Calculations on a 2D slab of Ge5S6Sn with PBE0@PBE (remark: doubtful) yield an ionization potential of 5.3 eV.

With HSE, we obtain for ilmenite-type cadmium metastannate a theoretical widest gap near the Fermi level of 2.744 eV and a theoretical gap between filled and empty levels of 2.744 eV. As measured, it has a band gap of 3.07 eV (ilmenite).

Calculations on Ge on the Ga site in Ga2O9Sr3Ta [No. 164] (1 in 4) with HSE yield a substitution energy of -2.2 eV.

With GGA-PBEsol, we obtain for a neutral Ge vacancy (site 7 of 8) in Ge2SSe [No. 8] (48-atom cell) a theoretical widest gap near the Fermi level of 0.267 eV and a theoretical gap between filled and empty levels of 0.000 eV. As measured, undoped Ge2SSe (alloy, Pnma) has a band gap of 1.38 eV (polarised absorption and photoreflectance).